First-principles data

Q: What does HSE06+D3(BJ) give for triclinic C₄H₉NO₂Se (space group P1̄) (+0.5% uniaxial strain along [010]) (remark: doubtful)?
A: The average electron effective mass is 1.91 m₀.

Q: What does r2SCAN+D3(BJ) give for trigonal IrKS₂ (space group P3̄m1)?
A: The average electron effective mass is 0.45 m₀.

Q: What does mBEEF give for monoclinic HfSSe (space group C2/m) (at 6 GPa)?
A: The average electron effective mass is 0.49 m₀.

Task: estimate the PBEsol result for InGaP2 (space group P3m1).
Answer: average electron effective mass 0.09 m₀
In experiments on InGaP2 (alloy, F-43m), the electron mass is 0.092 m_e (film, optically detected cyclotron resonance).

Task: estimate the MN15-L result for orthorhombic Hf₂PbSrO₆ (space group Imm2) (remark: doubtful).
Answer: average electron effective mass 0.47 m₀

Task: estimate the GLLB-SC result for Li4Sr4Bi3Sb (space group I4mm) (+1.5% uniaxial strain along [100], other dimensions held) (remark: doubtful).
Answer: average electron effective mass 0.52 m₀

Task: estimate the HSE06+D3 result for monoclinic C₇H₈N₄Te (space group P2₁) (remark: doubtful).
Answer: average electron effective mass 4.74 m₀

Task: estimate the PBEsol+D3(BJ) result for trigonal Mg₂SrP₂O₈ (space group P3̄).
Answer: average electron effective mass 0.50 m₀

Task: estimate the AM05 result for tetragonal Li₂CsCl₃ (space group P4̄m2) (on the lattice of CsLi2Br3).
Answer: average electron effective mass 0.46 m₀

Task: estimate the MS1 result for orthorhombic VOBr₃ (space group Aem2) (remark: doubtful).
Answer: average electron effective mass 3.35 m₀

Q: What does r2SCAN give for monoclinic Ga₂Si₂O₇ (space group C2/m) (-1.2% uniaxial strain along [001])?
A: The average electron effective mass is 0.40 m₀.

Q: What does PBEsol+U+SOC give for trigonal Lu₂CCl₂ (space group P3̄m1) (on the lattice of Sc2CCl2)?
A: The average electron effective mass is 0.28 m₀.

Task: estimate the PBEsol result for wolframite-type magnesium tungstate.
Answer: average electron effective mass 2.21 m₀

Q: What does SCAN give for rhombohedral LuAlO₃ (space group R3̄c)?
A: The average electron effective mass is 0.35 m₀.

Q: What does r2SCAN give for orthorhombic YbCs₂BrCl₃ (space group Cmcm)?
A: The average electron effective mass is 0.40 m₀.

Task: estimate the PBEsol result for monoclinic magnesium pyrophosphate (space group P2₁/c) (on the lattice of Fe2P2O7).
Answer: average electron effective mass 0.45 m₀

Q: What does r2SCAN give for scheelite-type yttrium orthovanadate (-3% uniaxial strain along [001]) (remark: doubtful)?
A: The average electron effective mass is 3.28 m₀.

Q: What does rVV10 give for CSe2 (space group P42/mnm) (at 1 GPa)?
A: The average electron effective mass is 0.70 m₀.

Q: What does SCC-DFTB+LJ (tight binding) give for C10H6S2 (space group P-1) (at 0.5 GPa) (remark: doubtful)?
A: The average electron effective mass is 5.91 m₀.

Task: estimate the rMS-RPBEl result for rhombohedral CB₄Cl₆O (space group R3m) (at 1 GPa) (remark: doubtful).
Answer: average electron effective mass 2.09 m₀

Task: estimate the r2SCAN result for Ga2S2Te (space group I41md) (-3% biaxial strain in the (110) plane) (remark: doubtful).
Answer: average electron effective mass 0.41 m₀

Q: What does LDA give for trigonal Zn₆TeS₅ (space group P31m)?
A: The average electron effective mass is 0.16 m₀.

Task: estimate the r2SCAN result for tetragonal scheelite BiVO4 (space group I41/a).
Answer: average electron effective mass 1.12 m₀

Q: What does PBEsol give for monoclinic In₃YLa₂S₆ (space group C2/m) (+2.25% biaxial strain in the (010) plane, other dimensions held)?
A: The average electron effective mass is 0.80 m₀.

Q: What does LDA give for tetragonal TaCs₂OCl₅ (space group I4mm) (remark: doubtful)?
A: The average electron effective mass is 1.15 m₀.

Q: What does HSE06 give for RbNaCuP (space group P21/m)?
A: The average electron effective mass is 0.29 m₀.

Task: estimate the r2SCAN result for cadmium dolomite (Mg₀.₅Cd₀.₅CO₃) (-4.5% uniaxial strain along [11-20]) (remark: doubtful).
Answer: average electron effective mass 0.93 m₀

Q: What does LDA give for MgCd5Se6 (space group C222)?
A: The average electron effective mass is 0.07 m₀.

Task: estimate the rVV10 result for monoclinic AgSbS₁₆F₆ (space group C2/c) (at 0.5 GPa) (remark: doubtful: two programs disagree under rVV10).
Answer: average electron effective mass 2.80 m₀

Task: estimate the BEEF-vdW result for HP1-silicon disulfide (remark: doubtful).
Answer: average electron effective mass 0.94 m₀

Q: What does GFN1-xTB (tight binding) give for BN (space group P-6m2) (+1% uniaxial strain along [1-100]) (remark: doubtful)?
A: The average electron effective mass is 1.51 m₀.

Q: What does HSE06+D3 give for monoclinic C₄H₁₀N₄O₂ (space group P2₁/c) (remark: doubtful)?
A: The average electron effective mass is 2.71 m₀.